wurtzite CdTe (P63mc) was studied in Stillinger-Weber (force field), where its V/N equals 34.0 A^3/atom. In the lab, CdTe (F-43m) shows a volume of 34.01 Å³/atom (diffraction).